Within HSE06@PBE, HfSSe [P-3m1] (at 2 GPa) is found to have a calculated smallest direct gap of 1.888 eV. W3MoTe8 [Pm] (-2% [100] uniaxial strain) was studied in PBE+D3(BJ), where its density of states within about 0.4 eV of the Fermi level equals 0.286 states/eV per atom, its energy relative to the unstrained cell equals 4.546 meV/atom and its uniaxial stress, positive in tension equals -2.797 GPa. Pt3Fe [Pm-3m] (on the lattice of Ni3Fe) was studied in DFT (PBEsol), where its density of states within about 0.2 eV of the Fermi level equals 1.054 states/eV per atom, its mean Fermi velocity equals 3.854 10⁵ m/s, its spin polarisation near the Fermi level equals -36.77 % and its largest spin moment on one atom equals 2.500 μB. In the lab, unstrained Pt3Fe (Cu3Au type, Pm-3m) shows an ordered moment of 3.3 μB (for Fe, 0 K, saturation moment). Within PBE+D3(BJ), GaAl2PAs2 [I-4m2] (+3% (001) biaxial strain, out-of-plane dimension fixed) (remark: without LO-TO splitting) is found to have a top optical phonon of 390 cm-1. CsRbPb2I6 [P4/mmm] was studied in DFT (PBE), where its calculated smallest direct gap equals 1.270 eV. Within PET-OMat-S (machine-learned potential), TiHfGe2Si2 [C2] is found to have a shear modulus (Hill average) of 84.39 GPa, a Young's modulus (Hill average) of 205.5 GPa, a Poisson's ratio (Hill average) of 0.218, a longitudinal speed of sound in a polycrystal of 5.654 km/s, a transverse speed of sound in a polycrystal of 3.397 km/s and an elastic Debye temperature of 442.2 K. BaSr2Ti3O9 [Cmmm] (biaxial ε∥ = +2%, (001) plane) was studied in MACE-MPA-0 (machine-learned potential), where its volume equals 12.9 Å³/atom. Within DFT (PBEsol), calcite-type manganese(II) carbonate (remark: not the ground state) is found to have a volume of 10.1 Å³/atom. When it is measured, the volume is 10.32 Å³/atom (diffraction).